formula & space group & case & theory & remark & result & observed \\
\hline
HfMo2 & Fd-3m & - & PBEsol & - & λ$_{ep}$ 0.282; electron mean free path at 300 K 10.25 nm & - \\
CsCl-type YMg & - & - & r2SCAN & - & λ$_{ep}$ 0.388; electron mean free path at 300 K 4.067 nm & - \\
B2 YRh & - & - & PBEsol & doubtful & λ$_{ep}$ 0.116 & - \\
tetragonal HfNbC$_{2}$ & P4/nmm, #129 & 2 + 2 superlattice & PBEsol & - & λ$_{ep}$ 0.816 & - \\
bcc elemental potassium & - & -0.8% biaxial strain in the (110) plane & r2SCAN & - & λ$_{ep}$ 0.096; electron mean free path at 300 K 70.52 nm & unstrained K (Im-3m): electron–phonon coupling constant 0.13 (recommended thermodynamic lambda) \\
TaV$_{2}$ Laves phase & Fd-3m, #227 & - & r2SCAN & doubtful & λ$_{ep}$ 1.171; electron mean free path at 300 K 1.419 nm & - \\
C15 Rh2La & Fd-3m & - & PBEsol & - & λ$_{ep}$ 0.305; electron mean free path at 300 K 6.748 nm & - \\
hexagonal ZnPt & P-6m2, #187 & on the lattice of LiPt & PBEsol & doubtful & λ$_{ep}$ 0.262 & - \\
cubic hafnium metal & Fm-3m, #225 & - & r2SCAN & - & λ$_{ep}$ 0.988; electron mean free path at 300 K 2.595 nm & Hf (P63/mmc): electron–phonon coupling constant 0.34 (by McMillan's formula, from Tc and Debye temperature, mu* = 0.13) \\
cubic Pt$_{7}$Li & Fm-3m, #225 & on the lattice of Pt7Cu & PBEsol & doubtful & λ$_{ep}$ 0.420 & - \\
Zr3Al & Pm-3m & at 8 GPa & r2SCAN & - & λ$_{ep}$ 0.428; electron mean free path at 300 K 4.937 nm & - \\
C15 ZrMo$_{2}$ & - & - & PBEsol & - & λ$_{ep}$ 0.294; electron mean free path at 300 K 9.439 nm & - \\
cubic ZrLi & Pm-3m, #221 & on the lattice of ZrRu & r2SCAN & - & λ$_{ep}$ 0.665; electron mean free path at 300 K 3.105 nm & - \\
C54 titanium disilicide & Fddd, #70 & +2% biaxial strain in the (001) plane, other dimensions held & PBEsol & - & λ$_{ep}$ 0.301; electron mean free path at 300 K 10.99 nm & - \\
rock-salt titanium(IV) carbide & Fm-3m, #225 & at 9 GPa & PBEsol & - & λ$_{ep}$ 0.186; electron mean free path at 300 K 25.46 nm & - \\
alpha-calcium metal & - & at 2 GPa & r2SCAN & doubtful & λ$_{ep}$ 0.145 & - \\
rock-salt ZrN & Fm-3m & - & r2SCAN & - & λ$_{ep}$ 0.856; electron mean free path at 300 K 4.724 nm & electron–phonon coupling constant 0.627 (by McMillan's formula from the critical temperature) \\
cubic rhenium & Fm-3m, #225 & - & PBEsol & - & λ$_{ep}$ 0.852; electron mean free path at 300 K 4.442 nm & Re (P63/mmc): electron–phonon coupling constant 0.46 (by McMillan's formula) \\
Ta2NbCN2 & P-6m2 & - & r2SCAN & doubtful & λ$_{ep}$ 0.341 & - \\
Zr3Hf & Pm-3m & - & PBEsol & doubtful & λ$_{ep}$ 1.211 & - \\
fluorite-type LuH2 & Fm-3m & - & r2SCAN & - & λ$_{ep}$ 0.335; electron mean free path at 300 K 10.01 nm & - \\
CrB-type nickel monoboride & - & at 3 GPa & PBEsol & - & λ$_{ep}$ 0.222; electron mean free path at 300 K 12.00 nm & - \\
CsCl-type MgLa & - & - & PBEsol & - & λ$_{ep}$ 0.514; electron mean free path at 300 K 3.764 nm & - \\
cubic WRe & Pm-3m, #221 & - & r2SCAN & - & λ$_{ep}$ 1.274; electron mean free path at 300 K 2.917 nm & - \\